First-principles data

## orthorhombic BaPtO3 (Cmcm)
HSE06 results
calculated band gap: 2.50 eV

## monoclinic Au2Ag2In (C2/c)
r2SCAN results
calculated band gap: 0.00 eV

## hexagonal RbScTe2 (P6_3/mmc)
evGW@r²SCAN results
calculated band gap: 2.57 eV

## Sr2FeTaO6 (P4/mmm)
rev-vdW-DF2+U results
calculated band gap: 0.00 eV
lab value: Sr2FeTaO6 (alloy, Pnma): band gap 2.08 eV (nanostructure, diffuse reflectance)

## rhombohedral CdZn5S6 (R3)
WC results
calculated band gap: 1.99 eV

## orthorhombic ZnSiN2, strained +3% in shear between [001] and [100]
MS-B86bl results
calculated band gap: 3.48 eV

## CO2 (P42/mnm), at 2 GPa
rVV10 results
calculated band gap: 6.29 eV

## trigonal SnMg5Se4Te2 (P3m1)
HSE06 results
calculated band gap: 1.58 eV

## GaAl3N2P2 (P3m1), -0.75% biaxial strain in the (11-20) plane
PBEsol results
calculated band gap: 0.00 eV

## orthorhombic MgCd3Se2Te2 (Cmm2)
r²SCAN0 results
calculated band gap: 2.63 eV

## monoclinic Mn2Pt3Ni2 (Cm)
r2SCAN results
calculated band gap: 0.00 eV

## monoclinic C8H18N2Se4 (C2/m)
HSE06+D3 results
calculated band gap: 2.34 eV